Simulation summary

With PET-OMAD-S (machine-learned potential), we obtain for monoclinic ZrO2 in P21/c a G_VRH of 83.12 GPa, an isotropic Young's modulus in the Voigt–Reuss–Hill (VRH) scheme of 212.0 GPa, a ν_VRH of 0.276, an aggregate compressional wave velocity VP of 6.758 km/s, a speed of sound (shear waves, polycrystal) of 3.762 km/s and a Debye temperature from elastic constants of 550.8 K. When it is measured, the shear modulus is 96 GPa (monoclinic, polycrystal, 298 K), the Young's modulus is 240 GPa (monoclinic, ceramic) and the Poisson's ratio is 0.3 (monoclinic, ceramic). When ZrO2 (phase not stated) is measured, the longitudinal speed of sound is 7020 m/s (ceramic, sample density 5.70 g/cm3) and the transverse speed of sound is 3660 m/s (ceramic, sample density 5.70 g/cm3).
With DFT-PBEsol, we obtain for rhombohedral Sr2AsI in R-3m a theoretical density of 4.500 g/cm3, a mean NN distance of 3.168 Å, a lattice constant a of 4.559 Å, a unit cell dimension c of 23.19 Å and a ⟨d⟩ from the As site to its 6 NNs of 3.055 Å.
Calculations on B2 LaCd with revTPSS yield a cell volume per atom of 29.1 Å³/atom. In the lab, it shows a volume of 29.89 Å³/atom (diffraction).
With DFT-PBEsol, we obtain for L12 YIn3 (-4.5% biaxial strain in the (001) plane) a density of states within about 0.2 eV of the Fermi energy of 0.510 states/eV per atom, an intraband plasma frequency ωp (isotropic average) of 6.258 eV, an in-plane Drude plasma frequency of 6.479 eV, an ωp ∥ c of 5.791 eV, a mean ρ0 × λ over crystal directions of 11.55 10⁻¹⁶ Ω m² and a bulk resistivity × MFP, basal plane of 10.84 10⁻¹⁶ Ω m².
Calculations on wurtzite AlN in P63mc (+1.5% uniaxial strain along [1-100]) with PET-MAD-S 1.6 (machine-learned potential) yield a cell volume per atom of 10.5 Å³/atom. Experimentally, unstrained AlN (P63mc) has a volume of 10.43 Å³/atom (diffraction).
Calculations on tetragonal Ca2ZnN2 in I4/mmm with DFT-PBE yield a directionally averaged hole effective mass (harmonic mean) of 0.789 m_0.
With DFT-PBEsol, we obtain for cubic GaP a C44 of 66.67 GPa, a ν_VRH of 0.242, a theoretical Vickers hardness (Hv, empirical model) of 7.957 GPa, an aggregate compressional wave velocity VP of 6.104 km/s, a speed of sound (shear waves, polycrystal) of 3.561 km/s and a Debye temperature from elastic constants of 432.4 K. Experimentally, GaP (F-43m) has a C44 of 70.3 GPa (zincblende, 300 K), a Poisson's ratio of 0.307 (zincblende), a Knoop hardness of 9.45 GPa (25 g load, varies by ±1550 MPa with indenter orientation), a longitudinal speed of sound of 6.32 km/s (298 K), a transverse speed of sound of 3.75 km/s and a Debye temperature of 446 K (sphalerite).
With MACE-MPA-0 (machine-learned potential), we obtain for ZrNbC2 in Pmmn (2 + 2 superlattice) a bulk modulus B of 297 GPa.
With DFT-PBEsol, we obtain for tetragonal AlB3N4 in P-4m2 (-2.25% biaxial strain in the (100) plane) an aggregate compressional wave velocity VP of 14.06 km/s, a speed of sound (shear waves, polycrystal) of 8.457 km/s and a Debye temperature from elastic constants of 1481 K.
Calculations on RuO2 in P42/mnm (at 6 GPa) with DFT-PBEsol yield a ρ0 × λ (∥ c) of 11.12 10⁻¹⁶ Ω m².
With DFT (r2SCAN), we obtain for trigonal CuAl2 in P-3m1 (on the lattice of NiAl2) a ρ0 × λ (∥ c) of 13.69 10⁻¹⁶ Ω m².
Calculations on tetragonal WMoRhAl5 in P4/mmm with PET-OMat-S (machine-learned potential) (remark: without LO-TO splitting) yield a highest Γ-point phonon frequency of 353 cm^-1.
With DFT-PBEsol, we obtain for c-BP (+1.2% biaxial strain in the (001) plane) (remark: without LO-TO splitting) a highest Γ-point phonon frequency of 798 cm^-1. In the lab, unstrained BP (zinc blende, F-43m) shows a highest zone-centre phonon of 794 cm⁻¹ (300 K, Raman scattering).
Calculations on cubic Ti2RuAl in Fm-3m with DFT-PBEsol yield a ν_VRH of 0.409, an aggregate compressional wave velocity VP of 5.864 km/s, a speed of sound (shear waves, polycrystal) of 2.296 km/s and a Debye temperature from elastic constants of 315.1 K.
With PBEsol+SOC, we obtain for body-centered cubic Ba (at 4.5 GPa) a calculated bandgap of 0.00 eV. In experiments on Ba (Im-3m) at ambient pressure, the band gap is 0 eV (a metal, no gap).
Calculations on trigonal TiSi2C3 in P3m1 with PET-OMat-S (machine-learned potential) yield a wavenumber of the lowest-lying optical phonon at the Brillouin zone centre (negative if imaginary) of 122.8 cm^-1, an average lattice thermal conductivity at 300 K of 102.6 W/mK, a κ_lat ⊥ c at 300 K of 127.5 W/mK, a lattice thermal conductivity parallel to c (300 K) of 52.76 W/mK and an orientation-averaged phonon thermal conductivity at 300 K for isotopically pure material of 114.2 W/mK.
Calculations on cubic AlP (+0.8% uniaxial strain along [001]) with PET-OMat-S (machine-learned potential) yield a strain energy per atom of 0.402 meV atom⁻¹ and a longitudinal stress in uniaxial tension (+) or compression (−) of 0.741 GPa.
With DFT (r2SCAN), we obtain for face-centered cubic Li a density of states within about 0.4 eV of the Fermi energy of 0.476 states/eV per atom.
Calculations on cubic CdIn2 in Fm-3m with DFT (LDA) (remark: without LO-TO splitting) yield a highest Γ-point phonon frequency of 126 cm^-1.
With WC, we obtain for antifluorite Li2Se in Fm-3m a directionally averaged hole effective mass (harmonic mean) of 0.564 m_0.
With DFT-PBE, we obtain for tetragonal ordered Al0.5In0.5Sb in P-4m2 (remark: doubtful: the gap is so narrow that the bands may be inverted) a directionally averaged hole effective mass (harmonic mean) of 0.055 m_0.
Calculations on δ-WC with DFT-PBEsol yield a bulk modulus B of 410 GPa. Measurements on it find a bulk modulus of 397 GPa (powder, synchrotron XRD in a diamond anvil cell).
Calculations on Ga2AlP3 in Imm2 with mBJ yield a calculated minimum vertical band gap of 2.744 eV.
With rSCAN, we obtain for Be2TeSe in P-4m2 an energy relative to the composition-weighted average of BeTe and BeSe in their F-43m forms of 43.04 meV atom⁻¹.